First-principles data

formula & space group & case & method & net magnetization [Bohr magnetons per atom] & observed \\
\hline
B2 UAs & - & - & HSE03 & 1.5 & - \\
TaRuO4 & P2/c, No. 13 & - & PBEsol+SOC & 0.2 & - \\
Ca2VO4 & I4/mmm & on the lattice of Sr2VO4 & MVS & 0.1 & - \\
CoNi3 & P-6m2 & +1.5% biaxial strain in the (0001) plane, other dimensions held & r²SCAN & 1.0 & unstrained CoNi3 (alloy, Fm-3m): saturation moment per atom = 0.9625 μB (magnetic induction) \\
BeMn3Te4 & P-4m2 & - & GGA-PBEsol & 0.0 & - \\
Al3Au8CoTi4 & P4/mmm, No. 123 & at 8 GPa & r²SCAN+rVV10 & 0.4 & - \\
IrRu7 & P4/mmm, No. 123 & - & GGA-PBEsol & 0.5 & - \\
Fe3Pt2Ni5 & P4/mmm & - & LDA & 1.1 & - \\
MgVF6 & Fm-3m & - & GGA-PBEsol & 0.1 & - \\
EuPd3B & Pm-3m & - & EV93 & 1.4 & - \\
Rb2MoBr5I & I4mm & - & GGA-PBEsol & 0.2 & - \\
In3Co3Pd2 & P-62m, No. 189 & - & optPBE-vdW & 0.5 & - \\